Computed values

According to DFT-PBEsol, rocksalt titanium nitride (+1.5% strain applied along the [001] axis) has a theoretical density of 5.474 g cm⁻³, an avg. NN distance r_NN of 2.097 Å, a distance from titanium to the closest atom in its first coordination shell of 2.097 Å, a longest Ti bond length in the first coordination shell of 2.133 Å and an average strain perpendicular to the loading direction of -0.218 %. Experimentally, unstrained TiN (Fm-3m) has a density of 5.43 g/cm³ (theoretical (fully dense) value).
According to WC, hexagonal WMoCo6 [P-6m2, #187] has a magnetic moment of 0.15 Bohr magnetons per atom.
According to DFT (LDA), PdAuAgIn [F-43m] has a unit-cell edge length a of 6.421 Å, a theoretical density of 13.20 g cm⁻³, an avg. NN distance r_NN of 2.780 Å, a distance from silver to the closest atom in its first coordination shell of 2.780 Å and a longest Ag bond length in the first coordination shell of 2.780 Å.
According to vdW-DF2, orthorhombic MgZn2O3 [Imm2, #44] (+2.4% strain applied along the [001] axis) has a computed bandgap energy of 1.54 eV. Experiment gives MgZn2O3 (alloy, P63mc) a band gap of 3.99 eV (film, optical transmission).
At the DFT-PBEsol level, tetragonal CaTl2Si2 [P4mm, #99] shows a unit-cell edge length a of 4.485 Å, a c-axis lattice parameter of 7.094 Å, a theoretical density of 5.878 g cm⁻³, an avg. NN distance r_NN of 2.831 Å, a distance from silicon to the closest atom in its first coordination shell of 2.742 Å and a longest Si bond length in the first coordination shell of 3.230 Å.
At the GFN1-xTB (tight binding) level, monoclinic B6N5Sb [Cm, #8] (remark: doubtful: the cell is unstable against strain in DFT) shows a compression modulus of 241 GPa.
At the vdW-DF level, monoclinic BiMn2SbO6 [Cm, #8] shows a density of electronic states g(E) within roughly 0.2 eV on either side of the Fermi level of 0.141 states/eV per atom, a spin polarization around the Fermi energy of 100 % and a highest spin moment of any atom of 3.763 μ_B.
At the PBE+U level, tetragonal Sr2MnOsO6 [I4/m, #87] shows a mean atomic volume of 13.1 Å3/atom.